First-principles data

Formula  Symmetry  Case  expt.  Method  Remark  Theoretical band gap [eV]
GaNi5P  P4/mmm  (100) in-plane biaxial strain of +1.6%  -  hybrid DFT (HSE06)  -  0.00
LiAgAl2Sn2Se8  Imm2  +1.5% uniaxial strain along [001]  -  DFT (r2SCAN)  -  0.42
InPd3  Pm-3m  uniaxial strain ε = +1.6% along [111]  -  hybrid DFT (HSE06)  -  0.00
Sr4Ba2N3H3  C2/m  (010) in-plane biaxial strain of +1.5%  -  hybrid DFT (HSE06)  -  2.60
Heusler Co2MnSi  Fm-3m  (001) in-plane biaxial strain of -1.2%  unstrained Co2MnSi (full-Heusler, Fm-3m): band gap = 0 eV (metallic, no gap)  hybrid DFT (HSE06)  -  0.00
C7H9NO2Se  P1  uniaxial strain ε = +2.4% along [001]  -  HSEsol  -  5.16
LaYNi4Si4  Cmmm  -  -  HISS  -  0.00
InAlSi2O6  P312  -  -  HSE03  -  1.15
SnCdPb2Te4  R3m  uniaxial strain ∥ [0001]: -1.5%, transverse dimensions constant  -  hybrid DFT (HSE06)  doubtful: the cell may not be fully relaxed  0.55
C2H6Zn  P21/c  on the lattice of C2H6Cd  -  optB88-vdW  -  4.14
Co4V3ZrGe4  Pm  -  -  hybrid DFT (HSE06)  -  0.00
AgRb4H5  R-3m  using the Rb4KH5 cell parameters  -  hybrid DFT (HSE06)  -  2.09
PdBaSiGe2  I4mm  under biaxial strain of +2.25% in the (001) plane, other dimensions fixed  -  v2-sregTM  -  0.00
C46H26Br6N8O12  P-1  -  -  HSE06+D3(BJ)  -  2.25
Cu2Sb-type AlMnGe  -  uniaxial strain ∥ [100]: +1%, transverse dimensions constant  unstrained AlMnGe (P4/nmm): band gap = 0 eV (metallic, no gap)  hybrid DFT (HSE06)  -  0.00
Sc3CoAg2  P4/mmm  -  -  PBEsol+DMFT  -  0.00
MgGeAs2  I-42d  -  -  hybrid DFT (HSE06)  -  1.49
Ga5InB2P8  R3m  uniaxial strain ε = -1.6% along [0001]  -  hybrid DFT (HSE06)  -  0.78
MoNbSe4  R3m  at p = 2 GPa  -  GFN1-xTB (tight binding)  -  0.00
Ga5InAl2As7Sb  Pm  uniaxial strain ∥ [001]: +1%, transverse dimensions constant  -  hybrid DFT (HSE06)  doubtful: the result may owe much to the strain of another method's geometry  0.28
Zn3HgPb3S7  R3m  -  -  DFT (r2SCAN)  -  0.69
PtZrTiS6  P3m1  -  -  TM  -  0.31
Sn3Cd3S4Se2  C2/m  -  -  hybrid DFT (HSE06)  -  0.63
NbNaS2  P-6m2  (0001) in-plane biaxial strain of -2%  -  DFT-PBEsol  -  0.55